Simulation summary

crystal & symmetry & system & method & V/N [A^3/atom] & measured \\
\hline
β-gallium(III) selenide & Cc, no. 9 & - & HSE06 & 25 & volume 24.56 Å³/atom (diffraction) \\
Au2Zn3 & R-3m, no. 166 & - & r²SCAN & 15 & - \\
CoAl2 & P4/mmm, no. 123 & - & r²SCAN & 15 & - \\
TaTi2InB & P4/mmm & - & HISS & 16 & - \\
In3PSb2 & P3m1 & - & HSE06 & 32 & - \\
AuInAg2 & P4mm & - & PBEsol & 18 & - \\
RbScGeBr3Cl3 & P1, no. 1 & - & r²SCAN & 34 & - \\
ordered Bi2Se0.5S1.5Te & Pm, no. 6 & - & r2SCAN+D3(BJ) & 29 & - \\
PbSnSeS & Pmm2, no. 25 & biaxially strained by +1% in the (100) plane & r²SCAN & 28 & - \\
Ba2ZnAgN & P4/mmm, no. 123 & - & SOGGA & 25 & - \\
BaAu5Zn & I-4m2, no. 119 & - & HSE12s+SOC & 21 & - \\
La4S2TeSeH4 & C2/m & - & PET-OMat-S (machine-learned potential) & 20 & - \\
Bi2S2Se & Pnnm & - & PBEsol & 29 & - \\
Cr4In & P-1, no. 2 & - & r²SCAN & 13 & - \\
Zn3Te2Cl2 & I2_13, no. 199 & - & PBEsol+D3 & 23 & - \\
Si & Ia-3 & -1% biaxial strain in the (001) plane & r²SCAN & 18 & unstrained Si (Ia-3): volume 18.26 Å³/atom (diffraction) \\
W5Fe & P4/mmm, no. 123 & - & HSE06 & 15 & - \\
germanium disulfide & I-42d, no. 122 & -1.2% strain applied along the [110] axis & PBEsol & 23 & unstrained GeS2 (I-42d): volume 22.88 Å³/atom (diffraction) \\
Sn3Ge2Pb & I-4m2, no. 119 & - & HISS & 31 & - \\
Mo3IrRuAl3 & P3m1, no. 156 & - & PBEsol & 15 & - \\
AlBN2 & Pmn2_1, no. 31 & - & vdW-DF3-opt1 & 8 & - \\
ordered Ga0.5Al0.5N & P4/nmm, no. 129 & - & PBEsol & 9 & - \\
BaAgSb & P6_3/mmc, no. 194 & - & SevenNet-0+D3(BJ) (machine-learned potential) & 31 & volume 30.99 Å³/atom (diffraction) \\
rock-salt cadmium sulfide & - & -0.5% strain applied along the [110] axis & N12 & 20 & unstrained CdS (F-43m): volume 24.81 Å³/atom (diffraction) \\